Simulation summary

Within MACE-MPA-0 (machine-learned potential), ordered HfAl₂.₅Ga₀.₅ [C222, orthorhombic] is found to have an atomic volume of 17 Å³ per atom. Within PBEsol, CaZn₂AlSi [I4̄m2, tetragonal] is found to have an atomic volume of 18 Å³ per atom. In the lab, YVO4 (I41/amd) shows a volume of 13.28 Å³/atom (diffraction). Within LDA, zircon-type yttrium vanadate is found to have an atomic volume of 13 Å³ per atom. Zr₂TiMoZn₂ [Cmmm, orthorhombic] was studied in SevenNet-0 (machine-learned potential), where its atomic volume equals 18 Å³ per atom.